Crystal & Space group & System & Functional & Cell volume per atom [Å³/atom] & measured \\
\hline
TiVN$_2$ & R$\bar{3}$m, #166 & non-spin-polarized & DFT (r2SCAN) & 9.0 & - \\
InNbO$_2$F$_2$ & Pna2$_1$, #33 & - & hybrid DFT (HSE06) & 15.9 & - \\
ZrMoMn & Imma, #74 & - & DFT (r2SCAN) & 16.9 & - \\
ZrAsTe & Immm, #71 & - & r²SCAN+rVV10 & 23.8 & - \\
LaVP$_2$ & P4/nmm, #129 & - & r²SCAN+rVV10 & 21.3 & - \\
V$_6$IrSi & Pm$\bar{3}$, #200 & - & DFT (r2SCAN) & 13.1 & - \\
ScIrSbTe$_5$ & P1, #1 & - & r²SCAN+rVV10 & 28.8 & - \\
Li5NbO4 & P21/m & no spin & DFT (r2SCAN) & 9.1 & - \\
FeTaO$_4$ & C2/m, #12 & - & r²SCAN+U+rVV10 & 12.7 & - \\
MnGeSi2N5 & Cm & - & DFT (r2SCAN) & 10.1 & - \\
MgHf$_3$Mo & P3, #143 & - & DFT (r2SCAN) & 20.9 & - \\
NbNF$_2$ & P2$_1$/c, #14 & - & r²SCAN+rVV10 & 12.9 & - \\
Cu$_4$WSe$_5$ & P$\bar{1}$, #2 & - & r²SCAN+rVV10 & 18.9 & - \\
NiSc3O6 & P21/c & - & r²SCAN+U & 10.6 & - \\
CaCuO$_2$ & I4$_1$/amd, #141 & - & r²SCAN+U & 11.3 & - \\
Y$_2$ZnNiSe$_5$ & C2/m, #12 & - & r²SCAN+rVV10 & 25.3 & - \\
Sr$_2$ZnSiS$_5$ & P4/nmm, #129 & - & DFT (r2SCAN) & 26.7 & - \\
TaNbOs8 & P4/m & - & DFT (r2SCAN) & 14.8 & - \\
Zn2MnWS6 & Pc & - & r²SCAN+rVV10 & 19.8 & - \\
K$_4$CuSb$_3$ & I2$_1$2$_1$2$_1$, #24 & - & DFT (r2SCAN) & 36.1 & - \\
dolerophanite (Cu$_2$O(SO$_4$)) & - & - & r²SCAN+U & 11.9 & volume = 11.94 Å³/atom (diffraction) \\
Ge$_3$WN$_6$ & R$\bar{3}$m, #166 & - & DFT (r2SCAN) & 11.8 & - \\
Ni$_2$In$_2$O$_5$ & P$\bar{3}$, #147 & - & r²SCAN+U & 11.4 & - \\
TaCo$_4$Ge$_4$ & P2$_1$, #4 & - & DFT (r2SCAN) & 13.9 & - \\
ScInSb$_2$ & Pc, #7 & - & r²SCAN+rVV10 & 29.7 & - \\
La$_2$PtO$_5$ & C2/m, #12 & - & DFT (r2SCAN) & 15.4 & - \\
Bi$_2$AlO$_5$ & P$\bar{1}$, #2 & - & r²SCAN+rVV10 & 13.1 & - \\
NiBe$_2$ & P$\bar{3}$m1, #164 & - & DFT (r2SCAN) & 8.5 & - \\
IrAsS$_3$ & Pnma, #62 & - & DFT (r2SCAN) & 22.4 & - \\
Zn$_3$InN$_3$ & I4/mmm, #139 & - & DFT (r2SCAN) & 12.3 & - \\
La$_2$Ge$_2$VN$_5$ & Cc, #9 & non-spin-polarized & DFT (r2SCAN) & 15.6 & - \\
ordered Sr$_{0.5}$Ca$_{0.5}$S & Fd$\bar{3}$m, #227 & - & DFT (r2SCAN) & 25.3 & - \\